{"formula": "NbMo", "sg": "Cmmm", "xc": "DFT-r2SCAN", "cell volume per atom [A^3/atom]": 16.7}
{"formula": "YSc2InN4", "sg": "I-4m2", "xc": "r²SCAN+D3(BJ)", "cell volume per atom [A^3/atom]": 12.4}
{"formula": "HfSiC2", "sg": "P-4m2", "xc": "PET-OMat-S (machine-learned potential)", "cell volume per atom [A^3/atom]": 13.2}
{"formula": "SrAl2TiO6", "sg": "P4/mmm", "xc": "MACE-MPA-0 (machine-learned potential)", "cell volume per atom [A^3/atom]": 10.1}
{"formula": "wüstite (FeO)", "case": "+1.6% isotropic strain within the (111) plane", "xc": "DFT-PBEsol", "cell volume per atom [A^3/atom]": 9.6, "expt.": "unstrained FeO (Fm-3m): volume 10.12 Å³/atom (298 K, diffraction)"}
{"formula": "Ta4PBr", "sg": "P4mm", "xc": "MACE-MPA-0 (machine-learned potential)", "cell volume per atom [A^3/atom]": 19.8}
{"formula": "ReB2-type RuB2", "sg": "P6_3/mmc", "xc": "DFT-PBEsol", "cell volume per atom [A^3/atom]": 8.8, "expt.": "RuB2 (Pmmn): volume 8.97 Å³/atom (diffraction)"}
{"formula": "scheelite-type SrWO4", "xc": "DFT-r2SCAN", "cell volume per atom [A^3/atom]": 14.8}
{"formula": "ZrSiC2", "sg": "P3m1", "case": "at p = 9 GPa", "xc": "PET-OMat-S+D3(BJ) (machine-learned potential)", "cell volume per atom [A^3/atom]": 12.5}
{"formula": "HfSnO4", "sg": "P-4m2", "xc": "rev-vdW-DF2", "cell volume per atom [A^3/atom]": 11.4}
{"formula": "Sc3Ga2N5", "sg": "C2/m", "xc": "PET-MAD-S 1.6 (machine-learned potential)", "cell volume per atom [A^3/atom]": 10.6}
{"formula": "Pb2HfTiO6", "sg": "P4/mmm", "xc": "SevenNet-l3i5 (machine-learned potential)", "cell volume per atom [A^3/atom]": 13.5}